Compound; Symmetry; System; Theory; Remark; Result; measured
ordered Ge0.5Si0.5N; R3m; +2% equibiaxial strain in (0001), other strain components zero; PBE+D3(BJ); -; "average nearest-neighbor distance 1.833 Å; shortest bond length from Ge to its first coordination sphere 2.032 Å; maximum distance from Ge to its first-shell neighbors 2.032 Å"; -
SnSi2; Imm2; -; SevenNet-l3i5 (machine-learned potential); -; atomic volume 25 A^3/atom; -
Au3Cu4; Imm2; -; r2SCAN+rVV10; -; D(E) averaged from about 0.2 eV below to about 0.2 eV above EF 0.254 states/eV per atom; -
Ge2COS; Cc; -; MS2; -; hole effective mass mh* harmonically averaged over directions 1.613 m0; -
ordered Ga0.5Al0.5N; Cm; under uniaxial strain of +1% in the [010] direction; PBEsol+D3(BJ); -; average electron effective mass 0.25 m0; -
Sr2ZrSnO6; P4/mmm; -; SevenNet-l3i5 (machine-learned potential); -; heat of formation -2.7 eV per atom; -
ordered Mn3Si0.5Sn0.5C; P4/mmm; +2.4% equibiaxial strain in (001), other strain components zero; PBEsol; doubtful; elastic strain energy 22.64 meV atom⁻¹; -
lanthanum tantalate; Cmmm; -; HSE06; -; computed lowest direct band-gap energy E_dir 3.967 eV; -
delta′-NbN; P63/mmc; +2.4% uniaxial strain along [0001]; PET-MAD-S 1.6 (machine-learned potential); -; lowest zone-centre optic mode frequency (negative when imaginary) 175.8 cm^-1; -
Zn3InGaO6; R3m; -; PBEsol; -; average electron effective mass 0.18 m0; Zn3InGaO6 (R-3m): electron mass 0.2 m_e (Seebeck coefficient against carrier density)
HfWSiGe; Pmmm; -; PET-OMAD-S (machine-learned potential); without LO-TO splitting; highest-frequency Γ mode without LO–TO splitting 296 cm^-1; -
orthorhombic lanthanum lutetium oxide; -; -0.8% biaxial strain parallel to (010); PBEsol; -; "maximum distance from La to its first-shell neighbors 3.053 Å; lattice strain Δd/d0 of the (010) planes 0.831 %"; -